First-principles data

According to r2SCAN+D3(BJ), AuO2F6 (P-1, No. 2) (at p = 4 GPa) (remark: doubtful: the average over energy may be far from the value at the Fermi level itself, and can even change the other way) has a density of states within about 0.2 eV of the Fermi level of 0.695 states/eV per atom.
At the HSEsol level, tetradymite-type Sb2SeTe2 (-1.6% (0001) biaxial strain) shows a calculated band gap of 0.0 eV. In the lab, unstrained Sb2SeTe2 (R-3m) shows a band gap of 0.34 eV (296 K, optical transmission).
According to PBE, wurtzite CdS (P63mc) (-1.5% biaxial strain in the (0001) plane) has a lattice constant a of 4.140 Å, a lattice constant c of 6.928 Å, a density of 4.665 g/cm³, a mean distance to the nearest neighbour of 2.554 Å, a shortest distance from S to its first shell of neighbours of 2.554 Å and a longest distance from S to its first shell of neighbours of 2.566 Å. Measurements on unstrained CdS (P63mc) find a density of 4.82 g/cm³ (300 K). Measurements on unstrained CdS (hexagonal, P63mc) find a = 4.136, c = 6.714 Å (300 K).
According to r2SCAN+rVV10, TaWS2Se2 (P3m1, No. 156) ((0001) biaxial strain, ε∥ = +2.4%, ε⊥ = 0) has a density of states within about 0.2 eV of the Fermi level of 0.413 states/eV per atom.
At the PBE+U level, Cu2CoCrO4 (C2/m, No. 12) shows an energy of formation of -1.3 eV/atom.
At the MEAM (force field) level, Fe3Co4Ni5 (P2/m, No. 10) (remark: without LO-TO splitting) shows a top optical phonon of 304 cm-1.
According to PBE, LiCu2Zn (P4/mmm, No. 123) has a lowest optical phonon at the zone centre (negative if imaginary) of 144.8 cm⁻¹.
According to PBEsol+D3(BJ), α-CdSO4 (Pmn21, No. 31) (-4.5% [001] uniaxial strain) has a calculated smallest direct gap of 3.171 eV.